DFT results

Task: estimate the LDA (VWN) result for ordered GaSe0.25S0.75 (Pm).
Answer: calculated direct gap Eg,dir 1.862 eV

Task: estimate the revPBE result for 2H-CuGaO2.
Answer: calculated direct gap Eg,dir 1.741 eV
In experiments on CuGaO2 (Pna21), the band gap is 1.47 eV (powder, diffuse reflectance absorption edge).

Q: What does PBEsol give for Ag2ZnSnS4 (silver zinc tin sulfide) (I-4)?
A: The calculated direct gap Eg,dir is 0.374 eV.

Q: What does HSE06 give for a 2D sheet of CdGeI4?
A: The calculated direct gap Eg,dir is 3.163 eV.

Task: estimate the HSE06 result for MgGeN2 (P3m1) (+4.5% shear strain between [1-100] and [0001]).
Answer: calculated direct gap Eg,dir 1.431 eV
Experimentally, MgGeN2 (Pna21) has a band gap of 4.28 eV (film, optical transmittance).

Q: What does HSE06 give for TiSi2O6 (C2)?
A: The calculated direct gap Eg,dir is 5.910 eV.

Task: estimate the PBEsol result for LiAsO3 (R-3c).
Answer: calculated direct gap Eg,dir 2.377 eV

Q: What does PBE give for BeO (F-43m) (+1.6% biaxial strain in the (111) plane, other dimensions held)?
A: The calculated direct gap Eg,dir is 6.981 eV.
As measured, unstrained BeO (P63mc) has a band gap of 10.5 eV.

Q: What does LDA give for PdPtTe4O10 (P-1)?
A: The calculated direct gap Eg,dir is 0.409 eV.

Q: What does PBE+U give for LaZrNO2 (Pmma)?
A: The calculated direct gap Eg,dir is 1.370 eV.
In experiments on LaZrNO2 (Pnma), the band gap is 2.8 eV.

Task: estimate the revPBE+D3(BJ) result for Ga2SeS (P-6m2).
Answer: calculated direct gap Eg,dir 1.135 eV

Task: estimate the PBEsol result for RbAuO2 (rubidium gold oxide) (Cmcm) (under biaxial strain of +2.4% in the (001) plane, other dimensions fixed).
Answer: calculated direct gap Eg,dir 1.943 eV

Task: estimate the HSE06 result for LaGaAl2O6 (lanthanum gallium aluminum oxide) (R3).
Answer: calculated direct gap Eg,dir 5.499 eV

Task: estimate the AM05 result for Li2NbSbO6 (R3).
Answer: calculated direct gap Eg,dir 2.861 eV

Q: What does PBEsol give for Mg2ZnO3 (magnesium zinc oxide) (I4/mmm) ([100] axis strained uniaxially by +1.6%)?
A: The calculated direct gap Eg,dir is 3.196 eV.

Task: estimate the GW (G₀W₀@LDA) result for h-BN.
Answer: calculated direct gap Eg,dir 4.960 eV
As measured, BN (hexagonal (layered), P63/mmc) has a smallest direct gap of 6.42 eV (film, 300 K, photocurrent excitation spectroscopy).

Q: What does HSEsol+SOC give for ordered InAs0.5P0.5 (P-4m2) ((001) in-plane biaxial strain of -1.2%)?
A: The calculated direct gap Eg,dir is 0.735 eV.

Q: What does GW (G₀W₀@PBE) give for ScGe2SbS5 (P3m1)?
A: The calculated direct gap Eg,dir is 1.013 eV.

Task: estimate the PBEsol result for MgSc2S4 (magnesium scandium sulfide) (Fd-3m) ((001) in-plane biaxial strain of +1.5%).
Answer: calculated direct gap Eg,dir 1.428 eV
When unstrained MgSc2S4 (Fd-3m) is measured, the band gap is 3.0 eV (powder, 300 K, optical).

Q: What does LDA give for LiBiO3 (lithium bismuth oxide) (R-3c) (lattice parameters set to LiNbO3 values)?
A: The calculated direct gap Eg,dir is 1.438 eV.
As measured, unstrained LiBiO3 (Pccn) has an optical gap of 1.7 eV (diffuse reflectance).

Task: estimate the LDA result for InGaO3 (indium gallium oxide) (Cm) ([010] axis strained uniaxially by +2%).
Answer: calculated direct gap Eg,dir 0.932 eV
In experiments on unstrained InGaO3 (β-Ga2O3 type, C2/m), the band gap is 3.3 eV (approximate).

Q: What does PBEsol give for GeZrO4 (P-4m2)?
A: The calculated direct gap Eg,dir is 1.119 eV.

Q: What does GW (G₀W₀@PBE) give for BaTiO3 (Amm2)?
A: The calculated direct gap Eg,dir is 4.356 eV.
Experimentally, BaTiO3 (tetragonal, P4mm) has a smallest direct gap of 3.13 eV (single crystal, 298 K, from k^2 extrapolation, optical absorption edge).

Task: estimate the PBE+U result for KScTi2O6 (potassium scandium titanium oxide) (Amm2).
Answer: calculated direct gap Eg,dir 3.338 eV

Q: What does HSE06@PBE give for SnGe2Si2 (Cm) (+0.5% biaxial strain in the (001) plane)?
A: The calculated direct gap Eg,dir is 1.078 eV.

Task: estimate the PBEsol result for InGaAlSb3 (indium gallium aluminum antimonide) (Imm2).
Answer: calculated direct gap Eg,dir 0.186 eV

Task: estimate the HSE06@PBE result for Ga2AlN3 (gallium aluminum nitride) (P3m1) (pressure: 12 GPa).
Answer: calculated direct gap Eg,dir 4.126 eV
Measurements on Ga2AlN3 (alloy, P63mc) find a band gap of 4.09 eV (film, photoluminescence peak).

Task: estimate the revPBE result for a 2D sheet of ZrS2 (zirconium sulfide) (lattice parameters set to ZrSe2 values).
Answer: calculated direct gap Eg,dir 1.749 eV

Task: estimate the HSE06@PBE result for ordered Hf0.5Zr0.5O2 (I-4m2).
Answer: calculated direct gap Eg,dir 6.324 eV

Q: What does HSE06@PBE give for alpha-CsReO4 (I41/amd)?
A: The calculated direct gap Eg,dir is 5.852 eV.

Q: What does HSE06@PBE give for ordered Na0.5Li0.5BO2 (I-4) (pressure: 6 GPa)?
A: The calculated direct gap Eg,dir is 9.013 eV.

Q: What does HSE06@PBE give for ordered LiTa0.5Nb0.5S3 (R3)?
A: The calculated direct gap Eg,dir is 1.821 eV.